Computed values

When Rb2MgWO2(AsO4)2 (P1, triclinic) is calculated with HSE06, the theoretical band gap is 4.73 eV.

When Ba3Nb2O7 (I4/mmm, tetragonal) is calculated with HSE06, the theoretical band gap is 0.00 eV.

When ringwoodite (Mg2SiO4) is calculated with HSE06, the theoretical band gap is 6.99 eV. In the lab, Mg2SiO4 (forsterite, Pnma) shows an optical gap of 7.5 eV (single crystal, onset of absorption, possibly excitonic, band gap may be higher, optical transmission).

We ran r²SCAN0 on monoclinic Li2ZrO3 and found that its theoretical band gap is 6.74 eV. As measured, Li2ZrO3 (C2/c) has a smallest direct gap of 5.5 eV (powder, UV-vis diffuse reflectance).

When CO2 (P42/mnm) is calculated with HSE06, the theoretical band gap is 8.30 eV.

We ran r²SCAN on NiAs-type CuSn and found that its theoretical band gap is 0.00 eV.

When Al8Ge (I4/mmm, tetragonal) is calculated with r²SCAN, the theoretical band gap is 0.00 eV.

We ran HSE06 on Ag3SF (R3, rhombohedral) and found that its theoretical band gap is 1.49 eV.

When HfTaC2 (Pmmn, orthorhombic) (ISPIN = 1) is calculated with r²SCAN, the theoretical band gap is 0.00 eV.

When Sr8PtSi2O14 (C2, monoclinic) is calculated with r²SCAN, the theoretical band gap is 2.72 eV.

When ThOS (P4/nmm, tetragonal) is calculated with an optimally tuned hybrid with spin-orbit coupling, the theoretical band gap is 2.29 eV. In the lab, it shows a band gap of 2.22 eV (single crystal, single-crystal optical absorption).

When NdGaTe2 (P21/m, monoclinic) is calculated with r²SCAN (remark: 4f levels left out), the theoretical band gap is 1.06 eV.